Task: estimate the r²SCAN+rVV10 result for Ca7N (space group R-3).
Answer: atomic volume 35 Å³/atom

Task: estimate the r²SCAN+rVV10 result for O2-LiCoO2.
Answer: atomic volume 8 Å³/atom
In experiments on LiCoO2 (R-3m), the volume is 8.04 Å³/atom (298 K, diffraction).

Q: What does r²SCAN+rVV10 give for Tl3W2Br9 (space group Cm)?
A: The atomic volume is 29 Å³/atom.

Q: What does r²SCAN+rVV10 give for KTaS5 (space group P21)?
A: The atomic volume is 23 Å³/atom.
In experiments on KTaS5 (P21/c), the volume is 23.05 Å³/atom (diffraction).

Q: What does r²SCAN+rVV10 give for Be2GaAsTe2 (space group P3m1)?
A: The atomic volume is 22 Å³/atom.

Task: estimate the DFT (PBE) result for SmIr (space group Pm-3m).
Answer: atomic volume 21 Å³/atom

Task: estimate the r2SCAN meta-GGA result for Li3TaS4 (space group Pmn21).
Answer: atomic volume 18 Å³/atom

Task: estimate the r2SCAN meta-GGA result for Li5Pd2 (space group Ibam).
Answer: atomic volume 15 Å³/atom

Task: estimate the r2SCAN meta-GGA result for Cu2MnTaO6 (space group C2/m).
Answer: atomic volume 10 Å³/atom

Q: What does r2SCAN meta-GGA give for SrHfN2 (space group P4/nmm)?
A: The atomic volume is 17 Å³/atom.

Q: What does r²SCAN+rVV10 give for KAgTe (space group P-6m2)?
A: The atomic volume is 31 Å³/atom.

Task: estimate the r²SCANh result for M-type LuTaO4 (space group C2/c).
Answer: atomic volume 12 Å³/atom
In the lab, LuTaO4 (P2/c) shows a volume of 11.92 Å³/atom (diffraction).